Computed values

| crystal | space group | case | theory | volume [Å³/atom] | lab value |
|---|---|---|---|---|---|
| chalcopyrite cadmium germanium phosphide | - | - | PBEsol | 22.1 | volume 22.15 Å³/atom (diffraction) |
| AlZn3 | R-3m | - | PET-OMat-S (machine-learned potential) | 15.5 | - |
| SrLaPt2P2 | P-3m1 | - | PBEsol | 21.0 | - |
| RbLiSnCl6 | P312 | -1.6% biaxial strain in the (0001) plane | r2SCAN | 29.7 | - |
| Sn5SSe2Te2 | R3m | - | PBEsol | 27.5 | - |
| Zr2CN | Pmma | - | LDA | 12.0 | - |
| BaRh2GeAs | I4mm | +1.5% biaxial strain in the (001) plane | r2SCAN+SOC | 21.9 | - |
| SnPbGe2Te6 | P312 | +1% biaxial strain in the (0001) plane | r2SCAN+rVV10 | 33.9 | - |
| CaInSI | R3m | - | r2SCAN+rVV10 | 31.4 | - |
| Zn3Cu | P63/mmc | - | SOGGA | 12.9 | - |
| MgCdZn2TeSe3 | Cm | - | r2SCAN | 26.5 | - |
| Ga5N3As2 | R3m | - | HSE06 | 15.5 | - |